- stannite Cu₂HgGeS₄ (space group I-42m, no. 121), ε_biax = -1% in the (100) plane: r²SCAN V/N 19.7 Å³ per atom [measured: unstrained Cu2HgGeS4 (I-42m): volume 19.84 Å³/atom (diffraction)]
- Nb₂RuMo (space group P4/mmm, no. 123): PBEsol (remark: doubtful: differences from other cells or methods may come from unequal k-meshes, smearings or other settings) arithmetic mean of the Voigt and Reuss shear moduli 98.64 GPa, E_VRH 261.1 GPa, single-crystal elastic constant C11 421.1 GPa, single-crystal elastic constant C12 170.8 GPa, single-crystal elastic constant C13 150.9 GPa, single-crystal elastic constant C33 432.9 GPa
- FeRu₆Sb (space group P4/mmm, no. 123): LDA D(E) averaged from about 0.2 eV below to about 0.2 eV above EF 1.097 states/eV per atom
- Mg₂Fe₂Ge₂N (space group C2/m, no. 12), ε_biax = +1% in the (010) plane: PBEsol D(E) averaged from about 0.2 eV below to about 0.2 eV above EF 0.523 states/eV per atom
- Ta₇Mo (space group I4/mmm, no. 139): EAM (force field) V/N 17.6 Å³ per atom
- Ru2SiGe (space group P21): HISS V/N 13.2 Å³ per atom
- sodium hexafluorotantalate (space group P4₂/mcm, no. 132): PBEsol (remark: without LO-TO splitting) highest-frequency Γ mode without LO–TO splitting 677 cm⁻¹
- Ta₄Au (space group I4/m, no. 87): EAM (force field) (remark: doubtful: it relaxed to a cell whose proportions differ from the given one's by over 8%) single-crystal elastic constant C44 71.84 GPa, isotropic Poisson ratio (VRH) 0.347, longitudinal sound velocity vl (polycrystalline) 3.803 km s⁻¹, shear sound speed (polycrystalline) 1.841 km s⁻¹, Debye temperature (elastic) 233.6 K
- NaInSnTe4 (space group I-4): ωB97X theoretical Eg 5.98 eV
- TiW₂Mn (space group P4/nmm, no. 129), ε_biax = -1.2% in the (001) plane: r²SCAN strain along the (001) plane normal 1.030 %
- chalcopyrite magnesium silicon arsenide (space group I-42d, no. 122), sheared by +2.25% between the [100] and [001] axes: HSE06 mean nearest-neighbor separation 2.416 Å, minimum first-shell distance around Si 2.348 Å, longest Si bond length in the first coordination shell 2.364 Å
- Ba₂MgRhO₆ (space group Fm-3m, no. 225): PBEsol+DMFT (remark: not the ground state) theoretical Eg 0.00 eV